First-principles data

| Formula | Symmetry | Case | Functional | Remark | Result | measured |
|---|---|---|---|---|---|---|
| C₁₈H₁₂N₂O₂ | C2 | 4 GPa | rVV10 | - | lowest zone-center optical phonon frequency (negative if imaginary) 70.75 1/cm | - |
| S₃Sb₄ | R3̄m | - | r2SCAN+rVV10 | - | enthalpy of formation -0.2 eV per atom | - |
| Cu2In3Sn2 | C2/m | - | r2SCAN+SOC | doubtful: it includes the strain energy of another functional's geometry | enthalpy of formation 0.1 eV per atom | - |
| Cd₂Pb₃Se₅ | R3̄m | [112̄0] axis strained uniaxially by +2% | r²SCAN | - | conduction-band effective mass 0.19 mₑ | - |
| CaF₆Te | Immm | in the unit cell of SrTeF₆ | GGA-PBEsol | - | avg. NN distance rNN 2.156 angstrom; average distance from the Ca site to its 6 nearest neighbors 2.357 angstrom | - |
| MgIn2 | I4/mmm | +3% uniaxial strain along [110] | MACE-MPA-0 (machine-learned potential) | without LO-TO splitting | ω_max(Γ) 170 1/cm | - |
| NbO₁₁PbTaV₂ | R3m | (0001) biaxial strain, ε = -2% | r²SCAN | - | energy relative to the unstrained structure 8.215 meV atom⁻¹; average in-plane stress (σxx + σyy)/2 (tensile > 0) -4.215 GPa | - |
| zircon-type BiO₄V | - | [001] axis strained uniaxially by +1.5% | HSEsol | - | theoretical energy band gap 3.8 eV | - |
| MnO₆Sc₂Zr | R3 | - | PET-OMat-S (machine-learned potential) | - | lowest zone-center optical phonon frequency (negative if imaginary) 145.5 1/cm | - |
| tungsten bronze K₂LaNb₅O₁₅ | - | - | DD-PBE0 | - | theoretical energy band gap 3.5 eV | - |
| AgFePd₃ | Cmcm | - | MACE-MPA-0 (machine-learned potential) | - | bulk modulus B0 149 GPa | - |
| CuPbSr | P6₃/mmc | - | HSE | doubtful: it relaxed to a cell whose proportions differ from the given one's by over 8% | density of states N(E) averaged over approximately EF ± 0.2 eV 0.783 states/eV per atom | - |
| CdF₆Hf | P4/mmm | - | SevenNet-0+D3(BJ) (machine-learned potential) | - | bulk modulus B0 40 GPa | - |
| BiSbY₂Zr₂ | I4mm | - | optB88-vdW | - | density of states N(E) averaged over approximately EF ± 0.4 eV 0.946 states/eV per atom | - |
| Fe5Zn | Cmmm | - | GGA-PBEsol | - | lowest zone-center optical phonon frequency (negative if imaginary) 91.62 1/cm | - |
| B₃Ga₂Hf₅ | R3̄m | - | r²SCAN | - | theoretical energy band gap 0.0 eV | - |
| NiRu3Co2 | Amm2 | - | r²SCAN | - | density of states N(E) averaged over approximately EF ± 0.2 eV 1.062 states/eV per atom; spin polarization P close to the Fermi level -5.40 %; maximum local spin moment 1.831 Bohr magnetons | - |
| NbO₄Y | P4̄m2 | - | WC | - | theoretical direct gap Eg,dir 2.007 eV | NbO4Y (monoclinic fergusonite, C2/c): band gap 4.55 eV (powder, UV-vis diffuse reflectance) |
| Li₂S₄ScY | P2/m | in the unit cell of Li₂YScSe₄ | r²SCAN | - | bulk modulus B0 30 GPa | - |
| BiF₃ | P6₃/mmc | - | HSE06+BSE | - | 50th-percentile optical transition energy 7.184 eV | - |
| 2H-S₂V | - | +3.6% shear deformation between [11̄00] and [0001] | DFT-LDA | - | magnetic moment 0.0 μ_B/atom | - |
| AlBiO₃ | P2₁/m | - | HSE | - | bulk modulus B0 72 GPa | - |
| BiFe₂Pd₉ | I4/mmm | I4/mmm site ordering, fraction of unlike pairs = 56% | r²SCAN | - | mass per unit volume 11.53 g/cm3; avg. NN distance rNN 2.719 angstrom; unit-cell edge length a 5.591 angstrom; c lattice constant 23.55 angstrom | - |
| F₃P | Ama2 | - | r2SCAN+D3(BJ) | - | mean atomic volume 16 Å3/atom | - |
| Al₄PtRh₃ | Im3̄m | - | HISS | - | mean atomic volume 13 Å3/atom | - |
| Ag₂AuNi | P4/mmm | 1.5 GPa | GGA-PBEsol | - | theoretical energy band gap 0.0 eV | - |
| KRbS₅ | Cm | - | MACE-MPA-0 (machine-learned potential) | without LO-TO splitting | ω_max(Γ) 470 1/cm | - |
| Hf₄S₇Se₃Sn | P3m1 | [112̄0] axis strained uniaxially by +2.4% | PET-OMat-S+D3(BJ) (machine-learned potential) | - | mean atomic volume 23 Å3/atom | - |
| Au | P6/mmm | - | HSE | - | mean atomic volume 19 Å3/atom | Au (Fm-3m): volume 16.96 Å³/atom (diffraction) |
| Hg₅MgTe₆ | P3m1 | [112̄0] axis strained uniaxially by +1% | SevenNet-l3i5 (machine-learned potential) | - | mean atomic volume 37 Å3/atom | - |
| Sb₂Se₃ | R3̄c | - | r²SCAN | - | unit-cell edge length a 7.477 angstrom; c lattice constant 19.13 angstrom; mass per unit volume 5.167 g/cm3; avg. NN distance rNN 2.749 angstrom | Sb2Se3 (Pnma): density 5.81 g/cm³ (300 K) |
| ordered W₀.₅Mo₀.₅PAs | Cm | - | BLYP | - | density of states N(E) averaged over approximately EF ± 0.2 eV 0.180 states/eV per atom | - |